Simulation summary

hafnium nitride (P6₃/mmc) was studied in SevenNet-l3i5 (machine-learned potential), where its volume equals 11.7 Å³ per atom. As measured, HfN (Fm-3m) has a volume of 11.53 Å³/atom (diffraction).
Within PBE+D3(BJ), In6Se5S (Cm) is found to have a volume of 25.5 Å³ per atom.